Calculated properties

HSE06@PBE predicts that Al3PAs2 in I-4m2 (+2.25% uniaxial strain along [100]) has a calculated band gap of 1.95 eV.

PBEsol predicts that Pb2SnTiO6 in P4mm (+1% biaxial strain in the (001) plane) has a calculated band gap of 2.24 eV.

HSE06 gives O8 Ti3 Zr1 in P2/m a calculated band gap of 3.60 eV.

PBE predicts that N6 Nb5 Ti1 in Cmmm has a calculated band gap of 0.00 eV.

PBE+D3(BJ) gives tungsten triselenide in P4/ncc (under biaxial strain of -1.5% in the (001) plane, other dimensions fixed) a calculated band gap of 0.23 eV.

GW (G₀W₀@PBE) gives ScAl3O6 in R3 a calculated band gap of 7.99 eV.

r2SCAN+rVV10 gives Co3 Ge1 Ru1 Si3 in R3 a calculated band gap of 0.00 eV.

HSE06@PBE predicts that ZnSiN2 in R3m (-1.5% uniaxial strain along [11-20]) has a calculated band gap of 2.18 eV.

GLLB-SC predicts that Nb1 O5 Ta1 in Cm (under biaxial strain of -2.25% in the (001) plane, other dimensions fixed) has a calculated band gap of 5.44 eV.

HSE06 gives Cs2NaBiF6 in Fm-3m (on the lattice of Cs2CuBiF6) a calculated band gap of 6.45 eV.

PBEsol predicts that Nb2VN3 in Immm (at 1.5 GPa) has a calculated band gap of 0.00 eV.

r2SCAN+rVV10 gives lithium tantalate in P4/mbm a calculated band gap of 2.81 eV. Measurements on LiTaO3 (R3c) find a band gap of 4.7 eV.

r2SCAN+D3(BJ) gives tetradymite-type Sb₂SeTe₂ (uniaxial strain ∥ [112̄0]: +1.5%) a calculated band gap of 0.00 eV. Measurements on unstrained Sb2SeTe2 (R-3m) find a band gap of 0.34 eV (296 K, optical transmission).

HSE06@PBE predicts that In4AlGaSe3S3 in Cm (-1% biaxial strain in the (001) plane) has a calculated band gap of 2.10 eV.

PBE predicts that cubic CaZrO3 in Pm-3m (at 6 GPa) has a calculated band gap of 3.40 eV.

PBE gives BVO in P4/nbm a calculated band gap of 1.29 eV.

r2SCAN+rVV10 predicts that anatase titania has a calculated band gap of 2.46 eV. In the lab, TiO2 (I41/amd) shows an optical gap of 3.2 eV (the edge, not the first allowed direct transition, at room temperature, by optical absorption).

HSE06 gives a sheet of MnCl2 (on the lattice of CoCl2) a calculated band gap of 3.84 eV.

HSE06@PBE predicts that BaGeZr2O6 in Pmm2 has a calculated band gap of 4.67 eV.

PBEsol gives Ge2 Pb1 in P3m1 (at the lattice parameters of SnGe₂) a calculated band gap of 0.00 eV.

PBE predicts that B2 Fe1 Ni3 in Fmm2 (+0.75% (100) biaxial strain) has a calculated band gap of 0.00 eV.

LDA predicts that Cd1 Pb1 S1 Se1 in Pmm2 has a calculated band gap of 0.73 eV.

PBEsol predicts that Al1 Ga1 N2 in P3m1 (+1.5% [11̄00] uniaxial strain, lateral dimensions fixed) has a calculated band gap of 2.71 eV.

PBEsol gives LaAlGa2S6 in P4/mmm a calculated band gap of 0.00 eV.